We ran HSE06 on ordered In0.4Al0.6N (R-3m) (P = 5 GPa) and found that its calculated bandgap is 3.72 eV. In experiments on Ga0.25Al0.75N (alloy, P63mc), the band gap is 5.2 eV (film, doped, 295 K, photoluminescence). When ordered Ga0.25Al0.75N (P-43m) (+1.5% (111) biaxial strain, out-of-plane dimension fixed) is calculated with HSE06, the calculated bandgap is 4.51 eV. When MgCd2Zn4O7 (Cm) (under biaxial strain of -1% in the (001) plane) is calculated with r²SCAN+SOC, the calculated bandgap is 1.25 eV. When Li2AgPO4 (I-42m) is calculated with HSE06, the calculated bandgap is 3.96 eV.